Simulation summary

SnPb₅C₄Ge₂ [P3m1, No. 156] (pressurized to 2 GPa) was studied in LDA, where its volume equals 19.6 Å³ per atom. BaMnSb₂ [I4/mmm, No. 139] was studied in PBE, where its lattice constant a equals 4.459 Å, its unit-cell edge length c equals 24.55 Å, its density ρ equals 5.931 g/cc, its avg. NN distance rNN equals 3.050 Å, its minimum first-shell coordination distance d_min of Sb equals 2.735 Å and its distance from antimony to the furthest atom in its first coordination sphere equals 3.153 Å. In the lab, it shows a = 4.53, c = 24.34 Å (D023). CsInP₂S₆ [Imm2, No. 44] was studied in PET-OMat-S+D3(BJ) (machine-learned potential), where its bulk modulus B0 equals 13 GPa. Within LDA, CuAu-ordered silver indium selenide [P4̄m2, No. 115] (under biaxial strain of +1.5% in the (110) plane) is found to have a volume of 26.6 Å³ per atom. When unstrained AgInSe2 (I-42d) is measured, the volume is 27.00 Å³/atom (diffraction). cubic indium phosphide [F4̄3m, No. 216] (under biaxial strain of +1% in the (001) plane) was studied in PBE, where its orientationally averaged effective hole mass (harmonic average) equals 0.072 m_0, its ΔE vs. the undeformed cell equals 1.364 meV atom⁻¹ and its average in-plane stress (σxx + σyy)/2 (tensile > 0) equals 0.816 GPa. Experimentally, unstrained InP (F-43m) has a hole mass of 0.4 m_e (298 K). ScAlSb₂ [P3m1, No. 156] (pressurized to 4 GPa) was studied in GW (G₀W₀@PBEsol), where its calculated Eg^dir equals 1.730 eV. Ga₂NBr [P6̄m2, No. 187] was studied in rVV10, where its ΔEf equals -0.28 eV/atom. Ca4Pd4NiAs5 [Cmcm] was studied in PBE, where its lattice constant a equals 4.200 Å, its b-axis length equals 32.38 Å and its unit-cell edge length c equals 8.393 Å. Be₂NiCdAl₂ [Pm, No. 6] (pressurized to 12 GPa) was studied in PBEsol, where its mean density of states in a window of roughly ±0.4 eV centred on EF equals 0.347 states/eV per atom. Within PET-MAD-S 1.6 (machine-learned potential), cryolite-type sodium hexafluoroyttrate (remark: without LO-TO splitting) is found to have a highest phonon wavenumber at q = 0 (without LO–TO splitting) of 481 cm⁻¹. hexagonal gallium nitride (under biaxial strain of +2% in the (0001) plane) was studied in PBE (remark: without LO-TO splitting), where its highest phonon wavenumber at q = 0 (without LO–TO splitting) equals 642 cm⁻¹. In the lab, unstrained GaN (P63mc) shows a highest zone-centre phonon of 692 cm⁻¹ (300 K, inelastic x-ray scattering). c-boron phosphide (biaxially strained by +2.4% in the (110) plane, cell otherwise fixed) was studied in PBEsol, where its ε(0) equals 9.4. In experiments on unstrained BP (F-43m), the static permittivity is 11. Bi₃Te₂Se [P3m1, No. 156] (-3% [11̄00] uniaxial strain) was studied in LDA, where its ΔE vs. the undeformed cell equals 5.111 meV atom⁻¹ and its axial stress under uniaxial loading (tensile positive) equals -1.730 GPa. Within PBE+D3(BJ), H2CdO2 [P-3m1] (-0.8% biaxial strain in the (0001) plane) (remark: without LO-TO splitting) is found to have a highest phonon wavenumber at q = 0 (without LO–TO splitting) of 3685 cm⁻¹. Experimentally, unstrained H2CdO2 (P-3m1) has a highest zone-centre phonon of 3607 cm⁻¹ (powder, infrared absorption). Within PBEsol, Sc₃GaN₄ [C2/m, No. 12] is found to have a volume of 10.8 Å³ per atom. Within PBEsol, Mn2TeSe [P3m1] (spins ferromagnetic) is found to have a volume of 27.3 Å³ per atom.